formula & symmetry & case & method & volume per atom [A^3/atom] & measured \\
\hline
ordered In$_{0.5}$GaAl$_{0.5}$O$_3$ & R3 & - & MACE-MPA-0 (machine-learned potential) & 10 & - \\
Mn$_2$Fe$_3$Ni$_5$ & P2/m & - & MACE-MPA-0 (machine-learned potential) & 12 & - \\
HfTi$_2$NbN$_4$ & P2/m & pressurized to 16 GPa & PW91 & 10 & - \\
rock-salt ZrN & Fm-3m & - & PET-OMAD-S (machine-learned potential) & 12 & volume = 11.99 Å³/atom (diffraction) \\
Al5PAs3Sb & Cm & - & DFT-r2SCAN & 24 & - \\
β′-TaRu & - & - & PET-OMAD-S (machine-learned potential) & 15 & volume = 15.37 Å³/atom (diffraction) \\
ordered Ru$_2$Ge$_{0.5}$Si$_{0.5}$ & P-6m2 & - & DFT-PBE & 14 & - \\
Si2N2O & Cmc21 & -3% biaxial strain in the (010) plane & PBE+D3(BJ) & 11 & unstrained Si2N2O (Cmc21): volume = 11.81 Å³/atom (diffraction) \\